1. CsClF₆ in R3̄, rhombohedral, Fᵢ⁰ defect, supercell of 24 atoms: PBEsol+D3 net spin moment of the cell 1 μB, largest spin moment on one atom 0.504 μB
2. Ru₃Co₃CuNi in Pmm2, orthorhombic: DFT (PBEsol) lattice constant a 4.124 Å, lattice constant b 5.107 Å, lattice constant c 4.452 Å, density 10.67 g/cm³, mean distance to the nearest neighbour 2.495 Å, mean distance from Cu to its 12 nearest neighbours 2.548 Å
3. FePt₂Ga in I4/mmm, tetragonal, (100)-oriented surface, film thickness 5.8 Å: DFT (PBEsol) mean distance to the nearest neighbour 2.642 Å, distance between the film's outermost nuclei 4.168 Å, shortest distance between two atoms 2.614 Å
4. PtCu₅Zn₆ in Immm, orthorhombic: DFT (PBEsol) density of states within about 0.4 eV of the Fermi level 0.272 states/eV per atom
5. Sr₂GeO₄ in P2₁/m, monoclinic, (110)-oriented surface, film thickness 7.9 Å: DFT (PBEsol) surface energy 0.93 J/m²
6. InSnSb in P3m1, trigonal: DFT (r2SCAN) density of states within about 0.4 eV of the Fermi level 0.379 states/eV per atom
7. YTaAl in P4/nmm, neutral Ta-on-Al antisite, 24-atom cell: DFT (PBEsol) density of states within about 0.4 eV of the Fermi level 0.944 states/eV per atom
8. BaPt2AsSb in P21/m, (100) surface, 9.4 Å film: DFT (r2SCAN) density of states within about 0.2 eV of the Fermi level 0.410 states/eV per atom
9. NbCoB2 in Pnma: DFT (r2SCAN) lattice constant a 5.911 Å, lattice constant b 3.155 Å, lattice constant c 8.133 Å, density 7.595 g/cm³, mean distance to the nearest neighbour 2.028 Å, shortest distance between two atoms 1.862 Å; vs observed: a = 6.057, b = 3.127, c = 8.215 Å (diffraction, on the paper's own axes)
10. WPd12Sn3 in P4/mmm, neutral Pd vacancy (site 3 of 5), 32-atom cell: AM05 density of states within about 0.4 eV of the Fermi level 0.534 states/eV per atom
11. La₂PuB₆C₃ in R3̄m, rhombohedral: hybrid DFT (HSE06) (remark: not the ground state) calculated band gap 0.00 eV
12. MgCd3TeSe3 in R3m: HLE17 electron effective mass 0.17 electron masses
13. B8 AlP, Ge(P) defect, 1 of 24 replaced: rMS-RPBEl (remark: doubtful: it includes the strain energy of another functional's geometry) substitution energy 1.71 eV
14. GeO in Imm2, sheet, 2 layers: r2SCAN+rVV10 electron effective mass 2.92 electron masses
15. W₂Ru₃Ir₃ in Pm, monoclinic, Va(Ir)⁰ defect (site 2 of 3), 32-atom simulation cell, with respect to the elemental phases: DFT (PBEsol) formation energy 3.79 eV
16. Co2PtNi3Al6 in P2/m: PBEsol+DMFT calculated band gap 0.00 eV
17. ordered Rb₀.₅Li₀.₅Br in Immm, orthorhombic: DFT (PBEsol) lattice constant a 4.266 Å, lattice constant b 7.441 Å, lattice constant c 15.43 Å, density 3.421 g/cm³, mean distance to the nearest neighbour 2.734 Å, mean distance from Rb to its 16 nearest neighbours 3.901 Å
18. AlBNSb in P3m1: MACE-MPA-0 (machine-learned potential) volume 14.8 Å³ per atom
19. ordered GaSe₀.₅S₀.₅ in Pmn2₁, orthorhombic, sheet, 2 ML: HSE06+D3 mean distance to the nearest neighbour 2.364 Å, height between the outermost atoms 12.99 Å, mean spacing of the layers 8.134 Å
20. V₂CrGaO₆ in R3, rhombohedral, Pb(V) defect (site 1 of 2), 1 of 8 replaced: DFT (PBEsol) substitution energy 4.52 eV
21. Li2ZnSi in P-3m1, Ga substituting for Zn, 1 in 18: hybrid DFT (HSE06) density of states within about 0.4 eV of the Fermi level 0.060 states/eV per atom
22. ordered ZrSe₀.₂₅S₀.₇₅ in C2, monoclinic: DFT (r2SCAN) energy of mixing from ZrS and ZrSe in the I41md structure 16.20 meV/atom
23. Zr₄Ti₃N₇ in P1̄, triclinic, Va(Ti)⁰ defect (site 2 of 2), 28-atom simulation cell, with respect to the elemental phases: r2SCAN+SOC (remark: doubtful: it includes the strain energy of another functional's geometry) formation energy 2.91 eV
24. BaAu₆Si₈ in R3̄, rhombohedral, Va(Au)⁰ defect, 30-atom simulation cell, with respect to the elemental phases: PET-OMat-S (machine-learned potential) formation energy 1.14 eV